First-principles data

In the lab, Sc2S3 (Fddd) shows an optical gap of 2.53 eV (at an unstated temperature, by diffuse reflectance, on a powder).
Task: estimate the HSE06 hybrid DFT result for monoclinic Sc2S3 (scandium sulfide) (C2/m).
Answer: theoretical Eg^dir 1.52 eV

Q: What does r2SCAN meta-GGA give for WN2 (P-6m2)?
A: The theoretical Eg^dir is 1.55 eV.

Task: estimate the HSE06 hybrid DFT result for orthorhombic Zr2O3S (Pca21).
Answer: theoretical Eg^dir 2.80 eV

Task: estimate the HSE06 hybrid DFT result for trigonal MgBeMn2Al4Mo3O16 (P3m1).
Answer: theoretical Eg^dir 1.94 eV, theoretical fundamental gap including spin–orbit effects 1.76 eV, density 4.86 g/cm3 and E_hull (compound itself excluded from the hull) 56 meV atom⁻¹

Task: estimate the HSE06 hybrid DFT result for tetragonal Ti2SiO5 (I41/amd).
Answer: theoretical Eg^dir 2.37 eV

Task: estimate the HSE06 hybrid DFT result for CrNb2O6 (P42/mnm).
Answer: theoretical Eg^dir 1.13 eV and theoretical fundamental gap including spin–orbit effects 0.92 eV

Q: What does HSE06 hybrid DFT give for monoclinic Cs2S2O5 (P21/m)?
A: The theoretical Eg^dir is 4.71 eV and the theoretical fundamental gap including spin–orbit effects is 4.67 eV.

In the lab, HgI (tetragonal, I4/mmm) shows a density of 7.7 g/cm³.
Q: What does HSE06+D3 give for hexagonal HgI (mercury iodide) (P63/mmc)?
A: The theoretical Eg^dir is 1.73 eV, the density is 7.61 g/cm3 and the E_hull (compound itself excluded from the hull) is 40 meV atom⁻¹.